DFT results

rock-salt magnesium telluride by DFT (PBEsol) => mass density 4.902 g/cm³, mean nearest-neighbor separation 2.952 Å, lattice parameter along the a axis 5.904 Å, avg. NN distance at the Te site (6 neighbors) 2.952 Å [experiment: MgTe (wurtzite, P63mc): density 3.85 g/cm³]
AgKO₂ in Cmcm, no. 63 by DFT (PBEsol) => static dielectric constant 6.7
4H-germanium by GFN1-xTB (tight binding) => compression modulus 70 GPa [experiment: Ge (Fd-3m): bulk modulus 77 GPa (experimental reference value)]
L10 FeNi in P4/mmm, no. 123 by DFT (PBEsol) => net magnetic moment μ 1.61 μB/atom [experiment: FeNi (alloy, Fm-3m): saturation moment per atom 1.64 μB (magnetic induction)]
AlInP₂ in P3m1, no. 156, under uniaxial strain of +3% in the [11̄00] direction, other dimensions fixed by DFT (LDA) (remark: doubtful) => average electron effective mass 0.10 mₑ
RuCo2Ag in P3m1 by revPBE => electronic density of states near the Fermi level (within about 0.2 eV) 0.962 states/eV per atom, average vF 3.071 10⁵ m/s, spin polarization near EF -9.23 %, maximum local spin moment 1.784 Bohr magnetons
TiSiC₂ in R3m, no. 160 by PET-OMat-S (machine-learned potential) => compression modulus 172 GPa
NbTi₅N₆ in P3̄m1, no. 164, under uniaxial strain of +2.25% in the [11̄00] direction, other dimensions fixed by DFT (r2SCAN) => calculated E_gap 0.00 eV
ZnCd₃S₂Se₂ in R3m, no. 160 by DFT (PBEsol) => lattice parameter along the a axis 4.116 Å, lattice constant c 40.87 Å, mass density 5.188 g/cm³, mean nearest-neighbor separation 2.489 Å, smallest first-neighbour distance of selenium 2.596 Å, maximum first-shell bond length around selenium 2.622 Å
HfTi2NbSi4 in Pmmm, +2.4% biaxial strain in the (001) plane by DFT (PBE) => electronic density of states near the Fermi level (within about 0.2 eV) 0.595 states/eV per atom, strain energy 8.219 meV atom⁻¹, mean in-plane normal stress in the tension-positive convention 3.398 GPa
rock-salt AlAs in Fm-3m by PW91 (remark: without LO-TO splitting) => top zone-centre optical mode 175 1/cm [experiment: AlAs (zinc blende, F-43m): highest zone-centre phonon 363 cm⁻¹ (Raman)]
MoZrN₂ in P6̄m2, no. 187, (0001) plane strained biaxially by +0.5% by DFT (PBEsol) (remark: without LO-TO splitting) => top zone-centre optical mode 600 1/cm